DFT results

DFT (PBE) gives LiO4I (I41/a) a C$_{33}$ of 6.88 GPa, a C$_{44}$ of 11.19 GPa, a Poisson's ratio (Hill) of 0.224, a longitudinal sound speed in the polycrystalline material of 2.733 km/s, a polycrystalline transverse sound velocity of 1.630 km/s and a θ$_{D}$ from elastic constants of 218.1 K.

RPBE gives α-MnTe (P63/mmc) a ΔH$_{f}$ of -0.2 eV/atom. When it is measured, the formation enthalpy is -111.3 kJ/mol, or -0.5768 eV/atom (NiAs type).

DFT-LDA gives Nb$_{2}$O$_{5}$ (Pmmn) a mean atomic volume of 14 A^3/atom. When Nb2O5 (C2/c) is measured, the volume is 11.91 Å³/atom (diffraction).

DFT (PBEsol) gives Ba2Hf2P3Cl3 (P-6m2) a ΔH$_{f}$ of -1.4 eV/atom.

DFT (PBE) gives LiNiGa$_{4}$ (I4/mcm) a mean atomic volume of 16 A^3/atom.

DFT-LDA gives CoSe (P6$_{3}$/mmc) (-3.6% uniaxial strain along [0001], other dimensions held) an electronic density of states near the Fermi level (within about 0.2 eV) of 0.860 states/eV per atom.

SevenNet-0 (machine-learned potential) gives Fe$_{8}$PtNi$_{3}$ (P$\bar{3}$m1) a ΔH$_{f}$ of 0.1 eV/atom.

DFT (PBEsol) gives VNbO$_{4}$ (Cmmm) an a of 6.569 angstrom, a b lattice parameter of 6.661 angstrom, a c of 2.954 angstrom, a mass density of 5.341 g/cc and a ⟨d$_{NN}$⟩ of 1.971 angstrom.

CHGNet 0.3.0 (machine-learned potential) gives HfZrO$_{4}$ (Pc) (-0.8% biaxial strain in the (001) plane) a mean atomic volume of 11 A^3/atom.

r2SCAN meta-GGA gives Ru3Co (Pmm2) an electronic density of states near the Fermi level (within about 0.2 eV) of 0.958 states/eV per atom, a Fermi-surface average of v$_{F}$ of 3.975 10⁵ m/s, a near-E$_{F}$ spin polarization of -1.43 % and a largest single-site spin moment (m$_{max}$) of 1.394 μB.

vdW-DF-C09 gives PtNi$_{3}$Al$_{4}$ (P4/mmm) (remark: doubtful: it includes the strain energy of another functional's geometry) a ΔH$_{f}$ of -0.7 eV/atom.

DFT-LDA gives GaAl2Sb3 (Cc) (remark: doubtful: it includes the strain energy of another functional's geometry) an energy relative to the Cm ordering of 0.134 meV atom⁻¹.

DFT (PBE) predicts that Ni$_{4}$AgCuSn$_{2}$ (P4/mmm) (-1% biaxial strain in the (100) plane) has a c of 6.291 angstrom, a mass density of 9.536 g/cc, a ⟨d$_{NN}$⟩ of 2.590 angstrom, a shortest Ni–X distance (X in the first shell) of 2.564 angstrom, a longest center-to-vertex distance in the Ni coordination polyhedron of 3.322 angstrom and a strain perpendicular to the (100) plane of 0.925 %.

SCAN predicts that Pt2Ir2GeSi3 (Pm) has a computed energy band gap of 0.0 eV.

PBE0@PBE predicts that TaNbO$_{5}$ (I4mm) has a computed energy band gap of 3.8 eV.

vdW-DF-cx gives HfZrCl$_{8}$ (P2) (at 2 GPa) a mean atomic volume of 24 A^3/atom.

DFT (PBE) gives GeSi$_{2}$O$_{6}$ (C2) (-0.75% uniaxial strain along [001]) an a of 8.827 angstrom, a b lattice parameter of 5.011 angstrom, a c of 5.533 angstrom, a mass density of 3.051 g/cc, a ⟨d$_{NN}$⟩ of 1.644 angstrom and a shortest Ge–X distance (X in the first shell) of 1.752 angstrom.

DFT (PBEsol) predicts that Pb$_{2}$HfTiO$_{6}$ (P4mm) has an a of 5.631 angstrom, a c of 4.188 angstrom, a mass density of 9.214 g/cc, a ⟨d$_{NN}$⟩ of 2.044 angstrom, a shortest Pb–X distance (X in the first shell) of 2.537 angstrom and a longest center-to-vertex distance in the Pb coordination polyhedron of 2.859 angstrom.

B3LYP gives CdZnS2 (P3m1) a computed lowest direct band-gap energy E$_{dir}$ of 2.749 eV.

HSE06 hybrid DFT gives a 2D form of MnPTe$_{3}$ a computed energy band gap of 0.0 eV.

DFT (PBE) predicts that MgSnTa$_{2}$O$_{8}$ (Amm2) (+0.5% biaxial strain in the (010) plane) has a computed energy band gap of 2.3 eV.

SevenNet-0 (machine-learned potential) gives Sr$_{2}$HfTiO$_{6}$ (Amm2) (+1.5% shear strain between [001] and [100]) a total energy per atom referenced to zero strain of 0.692 meV atom⁻¹ and a σ$_{shear}$ of 1.098 GPa.

DFT (PBE) gives GaAlP2 (P-4m2) a mean atomic volume of 21 A^3/atom.

DFT (PBE) predicts that Ho$_{5}$Mn$_{2}$B$_{2}$C$_{5}$ (Cmmm) has a mean atomic volume of 14 A^3/atom.

DFT (PBE) gives Tm$_{2}$Mn$_{2}$In (P4/mbm) an a of 7.261 angstrom and a c of 3.999 angstrom.

r2SCAN+rVV10 gives ε-Ag$_{3}$Sn (Pmmn) a computed energy band gap of 0.0 eV. Measurements on it find a band gap of 0 eV (a metal, no gap).

DFT (PBE) gives Sr$_{2}$TiCrO$_{6}$ (P4/mmm) (-1.5% biaxial strain in the (001) plane) a mean atomic volume of 12 A^3/atom.

PBE+D3(BJ) gives SbGaAs2 (P-4m2) a mean atomic volume of 28 A^3/atom.

DFT-LDA gives GaVGe$_{2}$ (R3m) an electronic density of states near the Fermi level (within about 0.2 eV) of 0.692 states/eV per atom and a Fermi-surface average of v$_{F}$ of 4.377 10⁵ m/s.

r2SCAN meta-GGA gives Sn4Ge2HfSiO16 (Fmmm) (+2.4% shear strain between [001] and [010]) a ⟨d$_{NN}$⟩ of 1.929 angstrom, a shortest Ge–X distance (X in the first shell) of 1.886 angstrom and a longest center-to-vertex distance in the Ge coordination polyhedron of 2.018 angstrom.

PBE+D3(BJ) predicts that HfS2 (P-3m1) (on the lattice of HfSe2) has a C$_{33}$ of 9.13 GPa and a C$_{44}$ of 5.22 GPa.

DFT (PBEsol) gives Sr$_{2}$ZrHfO$_{6}$ (Amm2) a mean atomic volume of 14 A^3/atom.